| Formula | Symmetry | Case | Theory | Remark | Result | measured |
|---|---|---|---|---|---|---|
| In2GaAl3N6 | R3 | - | evGW@r2SCAN | - | computed largest Eg near the Fermi energy 2.805 eV; computed HOMO-LUMO gap 2.805 eV | - |
| KCdN₃O₆ | R3, no. 146 | point defect Mg_K, sublattice concentration 1/4 | DD-RSH-CAM | - | computed largest Eg near the Fermi energy 4.044 eV; computed HOMO-LUMO gap 1.792 eV; net spin magnetic moment per cell 1 μ_B; largest local spin magnetic moment μ_spin 0.135 μ_B | - |
| ordered GeS₀.₂₅Se₀.₇₅ | Pc, no. 7 | point defect Sb_Se (site 2 of 3), sublattice concentration 1/12 | DFT-LDA | - | computed largest Eg near the Fermi energy 0.606 eV; computed HOMO-LUMO gap 0.000 eV | GeS0.25Se0.75 (alloy, Pnma): band gap 1.27 eV (nanostructure, diffuse reflectance) |
| CaGa₂As₂ | P6₃/mmc, no. 194 | point defect Bi_As, 6.25% Bi-doped | HSE06 hybrid DFT | - | computed largest Eg near the Fermi energy 0.383 eV; computed HOMO-LUMO gap 0.383 eV | - |
| BaHgSnS₄ | Ama2, no. 40 | - | HISS | - | computed largest Eg near the Fermi energy 3.477 eV; computed HOMO-LUMO gap 3.477 eV | band gap 2.77 eV (powder) |
| BaMnP₂S₈ | P3̄, no. 147 | - | HSE06 hybrid DFT | doubtful: the result may have an error that comes from the set-up or the analysis | computed largest Eg near the Fermi energy 1.032 eV | - |
| AgZn3InS5 | P1 | Bi substituting for S (site 2 of 10), 1 in 20 | HSE06 hybrid DFT | - | computed largest Eg near the Fermi energy 1.074 eV; computed HOMO-LUMO gap 1.074 eV; net spin magnetic moment per cell 1 μ_B; largest local spin magnetic moment μ_spin 0.257 μ_B | - |
| pyroxene-type BiGaO₃ | - | point defect As_Ga, 25% As-doped | HSE06 hybrid DFT | - | computed largest Eg near the Fermi energy 3.771 eV; computed HOMO-LUMO gap 3.771 eV | - |
| In₄Ga₃PAs₆ | P1, no. 1 | neutral point defect V_Ga (site 3 of 3), calculated in a cell of 28 atoms | HSE06 hybrid DFT | - | computed largest Eg near the Fermi energy 0.635 eV; computed HOMO-LUMO gap 0.000 eV | - |
| K₂As₃ | Fmmm, no. 69 | - | r2SCAN meta-GGA | - | computed largest Eg near the Fermi energy 0.620 eV; computed HOMO-LUMO gap 0.620 eV | - |
| CoC6N6H3 | P-31m | neutral H vacancy, 32-atom cell | HISS | - | computed largest Eg near the Fermi energy 5.911 eV; computed HOMO-LUMO gap 0.757 eV; net spin magnetic moment per cell 1 μ_B | - |
| InSb-I | - | point defect Se_In, sublattice concentration 1/16 | r2SCAN meta-GGA | - | computed largest Eg near the Fermi energy 0.561 eV; computed HOMO-LUMO gap 0.000 eV | undoped InSb (F-43m): band gap 0.16 eV |
| rhombohedral BiFeO₃ | R3c, no. 161 | point defect Cl_O, sublattice concentration 1/18 | r2SCAN meta-GGA | doubtful: the moment doesn't fit the electron count, so bands are partly filled on this k-mesh | computed largest Eg near the Fermi energy 1.400 eV; computed HOMO-LUMO gap 0.000 eV | - |
| Be₂Cd₂Zn₃S₇ | Cm, no. 8 | - | HSE06 hybrid DFT | - | computed largest Eg near the Fermi energy 3.249 eV; computed HOMO-LUMO gap 3.249 eV | - |
| ordered Ga₀.₁₂₅Al₀.₈₇₅P | P4̄2m, no. 111 | - | DFT (PBEsol) | - | computed largest Eg near the Fermi energy 1.462 eV; computed HOMO-LUMO gap 1.462 eV | - |
| rhombohedral CdSnO₃ | - | point defect S_O, sublattice concentration 1/24 | DSH | - | computed largest Eg near the Fermi energy 3.030 eV; computed HOMO-LUMO gap 3.030 eV | undoped CdSnO3 (ilmenite, R-3): band gap 3.07 eV |
| rock salt CaO | - | point defect Ag_Ca, sublattice concentration 1/27 | DFT (PBEsol) | - | computed largest Eg near the Fermi energy 3.107 eV; computed HOMO-LUMO gap 0.000 eV | undoped CaO (Fm-3m): band gap 6.9 eV (direct, optical) |
| Nb₂O₅ | P1̄, no. 2 | point defect Ga_Nb, sublattice concentration 1/8 | r2SCANh | doubtful | computed largest Eg near the Fermi energy 1.819 eV | undoped Nb2O5 (phase not stated): band gap 3.49 eV (approximate) |
| Cr₂Ag₂SbS₆ | C2/m, no. 12 | substitutional vanadium on the Cr site, sublattice concentration 1/6 | HSE06 hybrid DFT | doubtful | computed largest Eg near the Fermi energy 0.491 eV | - |
| MgO | Fm3̄m, no. 225 | point defect Nb_Mg, 3.7% Nb-doped | HSEsol | - | computed largest Eg near the Fermi energy 4.224 eV; computed HOMO-LUMO gap 1.955 eV; net spin magnetic moment per cell 3 μ_B; largest local spin magnetic moment μ_spin 1.668 μ_B | undoped MgO (Fm-3m): band gap 7.6 eV |
| UPd2S4 | C2/c | neutral Pd vacancy, 28-atom cell | TPSSh | doubtful | computed largest Eg near the Fermi energy 0.607 eV; computed HOMO-LUMO gap 0.607 eV | - |
| TlCu₂InCl₆ | R3̄, no. 148 | point defect Sn_In, sublattice concentration 1/4 | vdW-DF3-opt1 | - | computed largest Eg near the Fermi energy 1.063 eV; computed HOMO-LUMO gap 0.000 eV | - |
| CoB2SnO6 | R-3 | - | HSEsol | - | computed largest Eg near the Fermi energy 4.248 eV; computed HOMO-LUMO gap 4.248 eV; largest local spin magnetic moment μ_spin 2.726 μ_B | - |
| SrLa2O4 | Fd-3m | S substituting for O, 1 in 16 | HISS | - | computed largest Eg near the Fermi energy 5.085 eV; computed HOMO-LUMO gap 5.085 eV | - |
| TiO₂-II | Pbcn, no. 60 | point defect In_Ti, sublattice concentration 1/16 | HSE12 | doubtful | computed largest Eg near the Fermi energy 2.506 eV | TiO2 (Pbcn): band gap 3.18 eV (powder, nanostructure, valence-loss EELS and UV-VIS diffuse reflectance) |
| zinc-blende MgSe | F-43m | Pt substituting for Mg, 1 in 27 | vdW-DF-C09 | - | computed largest Eg near the Fermi energy 1.262 eV; computed HOMO-LUMO gap 0.000 eV | undoped MgSe (zinc blende, F-43m): band gap 4.05 eV (300 K) |
| WMo₃S₃Te₅ | Pm, no. 6 | - | r2SCAN0 | - | computed largest Eg near the Fermi energy 1.687 eV; computed HOMO-LUMO gap 1.687 eV | - |
| Hf₂TiSiC₄ | P3m1, no. 156 | point defect Ta_Ti, sublattice concentration 1/4 | r2SCAN meta-GGA | - | computed largest Eg near the Fermi energy 1.113 eV; computed HOMO-LUMO gap 0.000 eV | - |
| Rb₂SrCdAs₂ | P4̄m2, no. 115 | neutral point defect Cd_Sr, calculated in a cell of 24 atoms | LAK | - | computed largest Eg near the Fermi energy 0.863 eV; computed HOMO-LUMO gap 0.863 eV | - |
| ordered Ba₀.₇₅Ca₀.₂₅F₂ | I4/mmm, no. 139 | neutral point defect Ca_Ba (site 2 of 2), calculated in a cell of 24 atoms | HSE06 hybrid DFT | - | computed largest Eg near the Fermi energy 8.331 eV; computed HOMO-LUMO gap 8.331 eV | - |
| In₂Al₅P₄As₃ | R3m, no. 160 | - | GW (G0W0@r2SCAN) | - | computed largest Eg near the Fermi energy 1.347 eV; computed HOMO-LUMO gap 1.347 eV | - |
| PbZnTe2 | - | sheet | HISS | - | computed largest Eg near the Fermi energy 2.105 eV; computed HOMO-LUMO gap 2.105 eV | - |